{"compound": "AlBP2", "space_group": "R3m", "system": "at 4 GPa", "method": "PBE0", "calculated energy band gap [eV]": 1.85}
{"compound": "TiAsPS6", "space_group": "R3, no. 146", "method": "GW (G0W0@PBEsol)", "calculated energy band gap [eV]": 2.54}
{"compound": "BaPtZn", "space_group": "P6_3/mmc, no. 194", "method": "SCAN", "calculated energy band gap [eV]": 0.00}
{"compound": "PbLaAuSeTe2", "space_group": "Cmcm, no. 63", "system": "keeping the PbLaAgSeTe2 lattice", "method": "HSE06", "calculated energy band gap [eV]": 1.20}
{"compound": "HfHgSe2", "space_group": "R-3m, no. 166", "method": "HSE06", "calculated energy band gap [eV]": 0.69}
{"compound": "Al2S2ClBr", "space_group": "Cm, no. 8", "system": "+1.2% (010) biaxial strain", "method": "HSE06+D3", "calculated energy band gap [eV]": 4.46}
{"compound": "Cd2YBiO6", "space_group": "R3", "method": "HISS", "calculated energy band gap [eV]": 3.73}
{"compound": "MgB2C2", "space_group": "Pnnm, no. 58", "system": "at 20 GPa", "method": "DSH", "calculated energy band gap [eV]": 1.72}
{"compound": "Pb2WO5", "space_group": "C2/c, no. 15", "method": "r2SCAN", "calculated energy band gap [eV]": 2.14, "experiment": "band gap = 3.4 eV (powder, UV/Vis reflectance edge)"}
{"compound": "Ga3AlN4", "space_group": "I-42m, no. 121", "system": "+2.4% (001) biaxial strain, out-of-plane dimension fixed", "method": "PBEsol+D3(BJ)", "calculated energy band gap [eV]": 1.93, "experiment": "Al0.25Ga0.75N (alloy, amorphous): optical gap = 4.1 eV (film, from transmission cutoff near 300 nm, UV-visible transmission)"}
{"compound": "Mg2Pb3S3Se2", "space_group": "R-3m, no. 166", "system": "-2% (10-10) biaxial strain", "method": "MGGAC", "calculated energy band gap [eV]": 0.93}
{"compound": "zinc-blende CdTe", "space_group": "F-43m", "system": "at 4 GPa", "method": "LDA", "calculated energy band gap [eV]": 0.86, "experiment": "CdTe (F-43m) at ambient pressure: band gap = 1.44 eV"}
{"compound": "spinel zinc gallium oxide", "method": "HSE06", "calculated energy band gap [eV]": 4.38}
{"compound": "Al4Te3SeAt4", "space_group": "P1", "method": "DD-PBE0", "calculated energy band gap [eV]": 2.35}
{"compound": "IrIn2", "space_group": "P4/mmm, no. 123", "method": "r²SCAN-L", "calculated energy band gap [eV]": 0.00}
{"compound": "YGaH6", "space_group": "R-3m, no. 166", "system": "-1% (0001) biaxial strain", "method": "HISS", "calculated energy band gap [eV]": 0.00}
{"compound": "CdZn4S4Te", "space_group": "R3m, no. 160", "method": "HSE06", "calculated energy band gap [eV]": 1.05}
{"compound": "Zn2SnGeAs4", "space_group": "I-4, no. 82", "method": "HSE06", "calculated energy band gap [eV]": 0.88}
{"compound": "chalcopyrite silver gallium diselenide", "space_group": "I-42d, no. 122", "system": "uniaxial strain ∥ [110]: +0.8%", "method": "GW (G0W0@HSE06)", "calculated energy band gap [eV]": 1.69, "experiment": "unstrained AgGaSe2 (chalcopyrite, I-42d): band gap = 1.8 eV (298 K, direct)"}
{"compound": "Ca2STe", "space_group": "R3m, no. 160", "method": "HSE06", "calculated energy band gap [eV]": 2.14}
{"compound": "Sc8CoIr", "space_group": "P-1, no. 2", "method": "r²SCAN+rVV10", "calculated energy band gap [eV]": 0.00}
{"compound": "Nb2CrMn", "space_group": "Fm-3m", "method": "HISS", "calculated energy band gap [eV]": 0.00}
{"compound": "TiAl3-type Pd3In", "system": "+2.25% strain along [110], no Poisson relaxation", "method": "HSE06", "calculated energy band gap [eV]": 0.00}
{"compound": "Ca2RhNiZn", "space_group": "Imm2", "method": "v2-sregTM", "calculated energy band gap [eV]": 0.00}